First-principles data

DFT-r2SCAN predicts that monoclinic Cs₂Ag₃HfF₁₂ (#5) has a stabilisation energy of the lowest-energy order found (collinear or non-collinear) with respect to the candidate's own magnetic order of 0.0 meV per magnetic atom, a frozen-geometry noncollinear (NCL) energy gain of 0.0 meV per magnetic atom, an energy gain of noncollinear order over the lowest collinear state of 0.0 meV per magnetic atom, a stabilisation energy of non-coplanar magnetic order with respect to the lowest-energy planar or collinear order of 0.0 meV per magnetic atom, an EFM − E_min (minimum over collinear and non-collinear orders) of 59 meV per magnetic atom and a μ₀M (noncollinearity allowed) of 0.00 T.
r²SCAN+rVV10 predicts that tetragonal MgPNS₂ (#132) has a formation energy from the elements of -0.7 eV per atom.
DFT-r2SCAN gives orthorhombic SrPbO3 (Pnma) a formation energy from the elements of -1.9 eV per atom. Experimentally, SrPbO3 (Pnma) has a formation enthalpy of -949.4 kJ/mol (powder, 298.15 K, isoperibol solution calorimetry in 6M HCl).
DFT-r2SCAN predicts that VPd6Ga (P4/mmm) has a density of 10.80 g/cm³, a decomposition energy (negative if stable) of 1 meV atom⁻¹, an atomisation energy per atom of 4.41 eV per atom and a total density of states (TDOS) at EF of 0.60 per eV per atom.
derived from diffusion Monte Carlo on cohesion (with LDA's fixed nodes) and from the RPA on formation and cohesion (on r²SCAN's orbitals) predicts that hexagonal AsF₅ (#194) has a cohesive energy missed by the RPA of 0.20 eV per atom.
r²SCAN+rVV10 gives monoclinic Au₃SbSe₄ (#15) an atomic volume of 25 Å³/atom.
the RPA on a reaction (on r²SCAN's orbitals, with some energies from r²SCAN) predicts that YPtGe (Imm2) (reaction: uptake_N2) (remark: from its rivals) has an exothermicity of N₂ uptake (RPA) of 2.31 eV per molecule.
r²SCAN+U gives monoclinic Fe₂₁Al₉O₄₀ (#5) a maximum local magnetic moment of 4.00 μB, a magnetisation μ0M of 1.38 T and an energy advantage of parallel spin alignment over the best alternative arrangement of -31 meV per magnetic atom.
DFT-HSE06 gives monoclinic NiSc₂O₅ (#12) a calculated minimum direct band gap of 2.89 eV and a density of 4.51 g/cm³.
r²SCAN+rVV10 predicts that monoclinic VSI (#12) (remark: the magnetic order is undecided) has a maximum local magnetic moment of 1.74 μB, a magnetisation μ0M of 0.32 T and an energy advantage of parallel spin alignment over the best alternative arrangement of 0.6 meV per magnetic atom.
DFT-HSE06 predicts that Li6BeV3O3H6F23 (R3) has a calculated minimum direct band gap of 5.62 eV, a density of 1.28 g/cm³ and a decomposition energy (negative if stable) of 37 meV atom⁻¹.
DFT-HSE06 predicts that orthorhombic SrCa₂C₃O (#62) has a calculated minimum direct band gap of 1.61 eV.
DFT-r2SCAN predicts that Sn2C (Pmma) (remark: the magnetic order is undecided) has a maximum local magnetic moment of 0.11 μB, a magnetisation μ0M of 0.01 T and an absolute value of the spin polarization at EF of 15 %.
DFT-r2SCAN gives cubic MnFe (#221) a formation energy from the elements of 0.1 eV per atom.
DFT-PBEsol predicts that trigonal Sc₂Ti₃Be₂B₈N₂ (#164) has an atomic volume of 9 Å³/atom.
r²SCAN+U+rVV10 predicts that trigonal Co₃TeO₅ (#152) has a formation energy from the elements of -1.2 eV per atom.
DFT-r2SCAN predicts that monoclinic Ag₅H₂F₁₂ (#14) has a density of 5.27 g/cm³, a decomposition energy (negative if stable) of 12 meV atom⁻¹ and an atomisation energy per atom of 2.94 eV per atom.
DFT-r2SCAN predicts that orthorhombic V₄MnNiIrSn (#25) has an atomic volume of 14 Å³/atom.
r²SCAN+rVV10 predicts that monoclinic RhSiSe₃Cl (#11) has a formation energy from the elements of -0.7 eV per atom.
DFT-r2SCAN gives monoclinic Ru₃Ge₂ (#4) a density of 10.53 g/cm³, a decomposition energy (negative if stable) of 60 meV atom⁻¹, an atomisation energy per atom of 5.49 eV per atom and a total density of states (TDOS) at EF of 0.51 per eV per atom.
r²SCAN+U predicts that Cu3PdO4 (Pmmm) has a maximum local magnetic moment of 0.66 μB, a magnetisation μ0M of 0.00 T and an energy advantage of parallel spin alignment over the best alternative arrangement of -42 meV per magnetic atom.
spin-polarised G0W0@r²SCAN predicts that monoclinic LiFeSi₂O₆ (#5) (start: r²SCAN) has a lowest empty d level relative to the conduction band minimum (G0W0 on top of r²SCAN) of 0.00 eV.
r²SCAN+U+rVV10 predicts that triclinic TeSO₆ (#2) has an atomic volume of 13 Å³/atom.
r²SCAN+U gives Fe7SiO12 (Fdd2) a formation energy from the elements of -1.8 eV per atom.
DFT-r2SCAN gives Ba2SmMgN3 (P4/mmm) (remark: 4f moments left out) a magnetic moment of 0.0 Bohr magnetons per atom.
DFT-HSE06 predicts that monoclinic SrCaSi₂F₁₂ (#3) has a calculated minimum direct band gap of 9.93 eV.
r²SCAN+rVV10 gives rhombohedral Sr₃Mn₂Sb₂Te₂ (#166) a calculated electronic band gap of 0.6 eV.
DFT-r2SCAN predicts that the (111) surface of HgF2 (Fm-3m) has a surface energy σ of 0.3 J/m^2.
r²SCAN+rVV10 gives ScC3Bi4 (P4/mmm) an atomic volume of 26 Å³/atom.
DFT-r2SCAN gives HgBrF2 (P21/c) a formation energy from the elements of -1.1 eV per atom.
r²SCAN+rVV10 predicts that monoclinic GeTa₂Te₆ (#12) has an atomic volume of 27 Å³/atom.
DFT-r2SCAN gives tetragonal NbSe₄ (#124) a modulus of rigidity of 40 GPa and an E of 97 GPa.